Calculated properties

At the LDA level, LiGaO₂ (No. 194) shows a volume of 10.5 Å^3/atom. When LiGaO2 (Pna21) is measured, the volume is 10.75 Å³/atom (diffraction).
At the SevenNet-0 (machine-learned potential) level, TiNiSi (P-62m) shows a volume of 13.1 Å^3/atom. Measurements on TiNiSi (Pnma) find a volume of 13.19 Å³/atom (diffraction).
According to PBEsol, NbZrSi2O8 (I-4m2) (-3% biaxial strain in the (110) plane) has a volume of 10.5 Å^3/atom.
At the PBEsol level, TiC₃O₈ (No. 5) shows a volume of 8.8 Å^3/atom.
At the r2SCAN level, Hf5Ga3 (P63/mcm) (+1.2% biaxial strain in the (0001) plane) shows a volume of 19.7 Å^3/atom. Experimentally, unstrained Hf5Ga3 (P63/mcm) has a volume of 19.48 Å³/atom (diffraction).
At the PBEsol level, Al2TeSe (P4/mmm) shows a volume of 20.2 Å^3/atom.
At the r2SCAN level, Nb₃CB₂ (No. 38) shows a volume of 12.1 Å^3/atom.
At the r²SCAN+SOC level, ThCoGa4 (Cmcm) (-1.5% uniaxial strain along [001]) shows a volume of 17.5 Å^3/atom.
According to PBE+D3(BJ), TiMo₂NbS₈ (No. 156) has a volume of 17.8 Å^3/atom.
At the MACE-MPA-0 (machine-learned potential) level, Mg₄CdPdAs₄ (No. 6) shows a volume of 21.1 Å^3/atom.
According to PET-OMat-S (machine-learned potential), InGa₄YN₆ (No. 156) ((0001) plane strained biaxially by -1.5%) has a volume of 13.2 Å^3/atom.
At the AM05 level, Ti₂WN₃ (No. 71) shows a volume of 9.5 Å^3/atom.
At the PBE level, Cd₂SSe (No. 156) (10 GPa) shows a volume of 23.4 Å^3/atom.
At the PET-MAD-S 1.6 (machine-learned potential) level, AlGaP₂ (No. 156) ((0001) plane strained biaxially by -1%) shows a volume of 20.1 Å^3/atom.
At the r2SCAN level, Ta₂NbV₃N₆ (No. 174) shows a volume of 10.5 Å^3/atom.
According to LDA, PdAu₇ (No. 225) has a volume of 16.4 Å^3/atom.